Computed values

Crystal  Space group  System  Method  Remark  Result  measured
triclinic C$_{6}$H$_{8}$S$_{4}$  P1  at 4 GPa  HSE06+D3(BJ)  -  average electron effective mass 2.73 mₑ  -
Hf2Zr2CN3  R-3m  -  rev-vdW-DF2  -  formation energy -1.84 eV atom⁻¹  -
orthorhombic Hg$_{5}$Se$_{3}$Te$_{2}$  Imm2  at 4 GPa  r²SCAN  -  relative volume variation -7.515 %  -
orthorhombic MnFe$_{3}$PtCo  Pmm2  at the lattice parameters of MnFe$_{3}$PtPd  TM  -  total magnetic moment per atom 2.25 μB per atom  -
tetragonal MnFe$_{5}$Al$_{4}$  P4/mmm  -  r²SCAN  doubtful  local orbital moment on the most magnetic species 0.008 Bohr magnetons  -
trigonal Sb$_{3}$AlN$_{2}$As$_{2}$  P3m1  -  GGA-PBEsol  -  softest optical mode frequency at q = 0 (negative if unstable) 12.99 cm⁻¹  -
Cd2Mg2Se3Te  P3m1  -  PBEsol+U  -  calculated VBM–CBM gap 0.45 eV  -
tetragonal ZnHg$_{4}$Se$_{2}$Te$_{3}$  I$\bar{4}$m2  (001) biaxial strain, ε = -0.5%  r²SCAN  -  relative change in the (001) interplanar spacing 0.690 %  -
monoclinic C$_{14}$H$_{24}$N$_{2}$NiO$_{15}$P$_{4}$  C2/c  at 1 GPa  DD-r²SCANH  -  calculated VBM–CBM gap 5.37 eV  -
CSe2  Pa-3  -  r²SCAN+rVV10  -  softest optical mode frequency at q = 0 (negative if unstable) 27.26 cm⁻¹  -
tetragonal C$_{5}$H$_{12}$Te$_{4}$  I$\bar{4}$  -  r²SCAN+rVV10  -  cell volume per atom 14.5 Å^3/atom  -
tetragonal Ta$_{5}$Cr$_{4}$Mo  P4/mmm  at the lattice parameters of Ta$_{5}$W$_{4}$Mo  PET-OMat-S (machine-learned potential)  -  Voigt–Reuss–Hill shear modulus 39.87 GPa; polycrystalline Young's modulus (Hill) 109.6 GPa; second-order elastic constant C$_{11}$ 234.7 GPa; second-order elastic constant C$_{12}$ 97.88 GPa; second-order elastic constant C$_{13}$ 101.4 GPa; second-order elastic constant C$_{33}$ 243.5 GPa  -
triclinic C$_{4}$H$_{4}$Cl$_{2}$  P$\bar{1}$  at 6 GPa  GW (G0W0@HSE06)  -  calculated VBM–CBM gap 4.35 eV  -
tetragonal HfSc$_{2}$Zn$_{3}$  P4/mmm  -  HSEsol  without LO-TO splitting  highest optical phonon frequency at Γ 223 cm⁻¹  -
orthorhombic MgCrFe$_{2}$B$_{4}$  Pmmm  -  RPA@PBEsol  doubtful: it includes the strain energy of another functional's geometry  formation energy -0.27 eV atom⁻¹  -
trigonal Cu$_{4}$Ag$_{3}$Sn$_{3}$  P3m1  -4.5% biaxial strain parallel to (0001), zero out-of-plane strain  r²SCAN  -  mean nearest-neighbour (NN) spacing 2.507 angstrom; min. Cu–1NN distance 2.397 angstrom; longest center-to-vertex distance in the Cu coordination polyhedron 2.710 angstrom  -
KGaSiS4  I-4  -  SevenNet-l3i5 (machine-learned potential)  -  bulk modulus B$_{0}$ 22 GPa  -
rhombohedral Sn$_{5}$S$_{2}$SeTe$_{2}$  R$\bar{3}$m  at 4 GPa  GGA-PBEsol  -  calculated VBM–CBM gap 0.00 eV  -
monoclinic CHN$_{5}$O$_{3}$  Cc  uniaxially strained by -0.8% along [001]  r²SCAN+D3(BJ)  -  E$_{strain}$ 0.037 meV per atom; uniaxial stress σ (positive in tension) -0.127 GPa  -
rhombohedral Fe$_{3}$Pd$_{4}$  R3  -  EAM (force field)  without LO-TO splitting  highest optical phonon frequency at Γ 222 cm⁻¹  -
BaCaTi2O6  Amm2  +3% biaxial strain in the (010) plane  GGA-PBEsol  -  cell volume per atom 12.6 Å^3/atom  -
tetragonal Rb$_{2}$MgCl$_{2}$Br$_{2}$  I4/mmm  -  r²SCAN  -  elastic Debye temperature θ$_{D}$ 186.5 K  -
tetragonal Mn$_{4}$FeAl$_{5}$  P4/mmm  -  GGA-PBEsol  -  cell volume per atom 12.4 Å^3/atom  -
tetragonal rubidium niobate (RbNbO$_{3}$)  P4mm  -  MS0  -  cell volume per atom 16.6 Å^3/atom  RbNbO3 (P-1): volume 17.27 Å³/atom (diffraction)